Computed values

PbZrBr6, isolated sheet, in-plane εxx = εyy = +1.5%
functional: PBEsol
IP: 6.99 eV

SrLuFe4O7 (Cc)
functional: PBE+U
cell volume per atom: 13.7 Å³ per atom

ordered WS1.5Se0.5, isolated sheet
functional: HSEsol
remark: doubtful
EA: 3.39 eV

PtPd2NiSi4 (Pm)
functional: SevenNet-0 (machine-learned potential)
K0: 141 GPa

Pt3PdSi4 (Pm), +3.6% (100) biaxial strain
functional: SevenNet-l3i5 (machine-learned potential)
E_strained − E_unstrained: 22.72 meV/atom
direction-averaged in-plane stress σip (positive for tension): 6.325 GPa

CdV2P4O14 (P-1)
functional: SevenNet-l3i5 (machine-learned potential)
cell volume per atom: 12.6 Å³ per atom
measured: volume 11.79 Å³/atom (diffraction)

W3MoS4Se4 (Cm), +3% shear strain between [001] and [010]
functional: PBE+D3(BJ)
mean nearest-neighbour distance: 2.440 Å
shortest Se nearest-neighbour distance: 2.514 Å
largest Se–ligand distance in the first coordination shell: 2.543 Å

ordered Mg0.5Zn0.5O (R-3m)
functional: PBEsol+D3
remark: without LO-TO splitting
highest Γ-point phonon frequency: 634 cm⁻¹

ordered SnS0.5Se0.5 (P4/nmm)
functional: r2SCAN
cell volume per atom: 27.7 Å³ per atom

IrCoAl2 (P4/mmm), +3.6% strain along the [001] axis, no transverse cell relaxation
functional: PBEsol
magnetic moment per atom: 0.06 μB/atom

NbBr4 (C2/m)
functional: PBE0
theoretical direct gap Eg,dir: 2.536 eV

zinc-blende AlAs (F-43m), -2% biaxial strain in the (001) plane
functional: GFN1-xTB (tight binding)
remark: without LO-TO splitting
highest Γ-point phonon frequency: 351 cm⁻¹
measured: unstrained AlAs (zinc blende, F-43m): highest zone-centre phonon 363 cm⁻¹ (Raman)